1. K3TaO8 (I-42m): r²SCAN+D3(BJ)-ATM lowest optical phonon frequency at Γ (imaginary shown as negative) 45.81 1/cm, one-third of the trace of the high-frequency dielectric tensor 2.630, direction-averaged n(0) 1.622, birefringence n<sub>∥</sub> − n<sub>⊥</sub> relative to the optic axis 0.022
2. SnAg (P-6m2), in the unit cell of AgAl: DFT (PBEsol) ⟨d<sub>NN</sub>⟩ 2.762 Å, mean distance between the tin site and the 12 closest atoms 2.842 Å
3. YLuAl2O6 (I-42m), on the lattice of LaLuAl2O6: HSEsol calculated energy band gap 5.25 eV
4. ordered CsPbCl<sub>1.5</sub>I<sub>1.5</sub> (Pmmm): DFT (r2SCAN) calculated energy band gap 1.67 eV
5. CdI2-type HfS<sub>2</sub>, -1.5% (0001) biaxial strain, out-of-plane dimension fixed: PBE+D3(BJ) (remark: without LO-TO splitting) highest optical phonon frequency at Γ 343 1/cm; vs experiment: unstrained HfS2 (1T, P-3m1): highest zone-centre phonon = 337.4 cm⁻¹ (single crystal, 300 K, Raman scattering)
6. ordered In<sub>0.5</sub>Al<sub>0.5</sub>P<sub>0.5</sub>As<sub>0.5</sub> (Pmm2): HSE03 calculated direct band gap 1.489 eV
7. ZnO (F-43m), +2% biaxial strain in the (111) plane: PET-MAD-S 1.6 (machine-learned potential) lowest optical phonon frequency at Γ (imaginary shown as negative) 372.2 1/cm
8. ordered Zr<sub>0.25</sub>Ti<sub>0.75</sub>O<sub>2</sub> (P-4m2), -3.6% isotropic strain within the (110) plane: DFT (r2SCAN) strain perpendicular to the (110) plane 4.054 %
9. ordered PbHf<sub>0.5</sub>Ti<sub>0.5</sub>O<sub>3</sub> (P4/mmm): DFT (LDA) (remark: doubtful) hole effective mass (harmonic mean over directions) 0.448 m_e
10. B27 FeB, +0.8% isotropic strain within the (001) plane: PET-OMat-S (machine-learned potential) total energy per atom referenced to zero strain 1.399 meV atom⁻¹, average of the two in-plane principal stresses (tension taken as positive) 3.476 GPa
11. Zr<sub>2</sub>PbBaO<sub>6</sub> (Pmm2): SevenNet-0 (machine-learned potential) mean atomic volume 15.4 Å³ per atom
12. ReTe<sub>2</sub> (P6<sub>3</sub>/mmc): LDA (VWN) density of electronic states g(E) within roughly 0.2 eV on either side of the Fermi level 0.914 states/eV per atom
13. B1 LiCl, [111] axis strained uniaxially by +2%: DFT (r2SCAN) cell length a 5.139 Å, crystal density 2.075 g cm⁻³, mean lateral strain ε<sub>lat</sub> -0.375 %; vs experiment: unstrained LiCl (Fm-3m): a = 5.14 Å (298 K), density = 2.07 g/cm³ (theoretical density)
14. GaVGe2 (R3m), at 3 GPa: PBE+D3(BJ) mean atomic volume 15.8 Å³ per atom
15. Nb<sub>3</sub>Hf<sub>2</sub>C<sub>5</sub> (R-3m): MACE-MPA-0 (machine-learned potential) elastic tensor component C<sub>44</sub> 206.3 GPa, polycrystalline Poisson's ratio ν (Hill average) 0.247, polycrystalline longitudinal elastic wave velocity v<sub>l</sub> 7.543 km/s, v<sub>t</sub> (polycrystal) 4.370 km/s, Debye temperature from elastic constants 634.1 K
16. ordered Cd<sub>2</sub>P<sub>3</sub>I<sub>0.5</sub>Cl<sub>0.5</sub> (C2), +1.6% isotropic strain within the (010) plane: revPBE calculated direct band gap 1.604 eV
17. PbAlIn<sub>2</sub>Sr<sub>2</sub> (P3m1): DFT (r2SCAN) density of electronic states g(E) within roughly 0.2 eV on either side of the Fermi level 0.501 states/eV per atom
18. MoPtS<sub>4</sub>, 2D form: PET-OMAD-S (machine-learned potential) formation energy from the elements -0.31 eV per atom
19. BaSrHfSnO6 (Pmmm): DFT (PBE) mean atomic volume 14.4 Å³ per atom
20. HgBa2CuO4 (P4/mmm), -3% biaxial strain in the (001) plane: DFT (LDA) strain perpendicular to the (001) plane 2.214 %
21. Cd<sub>3</sub>SeTe<sub>2</sub> (P3m1), +1% axial strain along [1-100] at fixed cross-section: PET-MAD-S 1.6 (machine-learned potential) total energy per atom referenced to zero strain 0.572 meV atom⁻¹, longitudinal stress in uniaxial tension (+) or compression (−) 0.570 GPa
22. ordered Sc<sub>0.625</sub>Al<sub>0.375</sub>N (P3m1): DFT (PBEsol) calculated direct band gap 1.871 eV
23. ZrSiS (P4/nmm): MACE-MPA-0 (machine-learned potential) mean atomic volume 16.8 Å³ per atom; vs experiment: volume = 16.95 Å³/atom (diffraction)
24. cubic Na<sub>3</sub>SbSe<sub>4</sub>: DFT (PBE) cell length a 7.567 Å, crystal density 3.884 g cm⁻³, ⟨d<sub>NN</sub>⟩ 2.739 Å; vs experiment: a = 7.48 Å (powder XRD)